DFT results

Compound	Space group	Case	Theory	Remark	Calculated band gap [eV]	lab value
LiF	-	uniaxially strained by -0.8% along [001]	HSE06@PBE	-	11.5	unstrained LiF (Fm-3m): band gap 13.6 eV (direct, at zone centre)
GaB2Al3As6	P31m	-	PBEsol+D3(BJ)	-	0.5	-
HgGeO3	R32, No. 155	-	PBE+D3(BJ)	-	0.0	-
ZrMgF6	Fm-3m, No. 225	under 20 GPa	PW91	-	7.5	-
CuInC2O6	R-3	at 1.5 GPa	DFT-HSE06	-	2.1	-
Zr2Si	I4/mcm, No. 140	at the lattice parameters of Ta2Si	DFT-PBEsol	-	0.0	unstrained Zr2Si (tetragonal, I4/mcm): band gap 0 eV (metallic, no gap)
Hf3N4	I-43d, No. 220	-	HSE06@PBE	-	3.0	Hf3N4 (cubic (c-Hf3N4), I-43d): band gap 1.8 eV
ordered GaTe0.25Se0.25S0.5	P3m1, No. 156	-	DFT (LDA)	-	0.2	-
eta-Sn4Au	Ccce, No. 68	(010) biaxial strain, ε = -0.75%	SCAN	-	0.0	-
ordered Sr0.5Ca0.5TiO3	P4mm, No. 99	at the lattice parameters of SrPbTi2O6	PW91	-	1.8	-
ordered Cs0.5Rb0.5I4	Pc, No. 7	(001) biaxial strain, ε = +1%	DFT-PBE	-	1.8	-
wurtzite ZnS	P63mc, No. 186	from an initial WZ structure	DFT-PBEsol	-	2.2	band gap 3.91 eV (2H, 2 K, gap at Gamma)
LaYSi2O7	C2, No. 5	-	HSEsol	-	6.4	-
SrGeS2	Pmc21, No. 26	-	r²SCAN+rVV10	-	1.0	-
tetragonal MoO2	-	relaxed from the rutile structure	DFT-HSE06	-	0.0	-
TiO2	Fd-3m, No. 227	(001) biaxial strain, ε = +3%	PBE0	-	5.2	unstrained TiO2 (phase not stated): band gap 3.2 eV
Al6NiRh2Ru3	Immm, No. 71	applied [001]–[100] shear of +1.5%	DFT-PBE	-	0.0	-
ZrSSe	-	nanosheet, biaxial in-plane strain ε = +1%	DFT-PBEsol	-	0.7	-
SrTiO3	Pm-3m	on the lattice of SrMnO3	DFT-HSE06	-	3.5	unstrained SrTiO3 (cubic perovskite, Pm-3m): band gap 3.3 eV (indirect, approximate)
TiSiC2	P63mc, No. 186	-	vdW-DF-cx	-	1.2	-
TlCl	Cmcm, No. 63	-	DFT-PBEsol	-	2.1	TlCl (Pm-3m): band gap 3.2 eV (single crystal, luminescence excitation spectra)
Pt3Cu5	P-6m2, No. 187	-	DFT-PBE	-	0.0	-
Cu3Se2	Cmm2, No. 35	(001) biaxial strain, ε = -1.2%	DFT-PBE	doubtful: it relaxed to a cell whose proportions differ from the given one's by over 8%	0.0	-
Nb2TaK3O9	Cm, No. 8	-	PBE0@PBE	-	4.6	-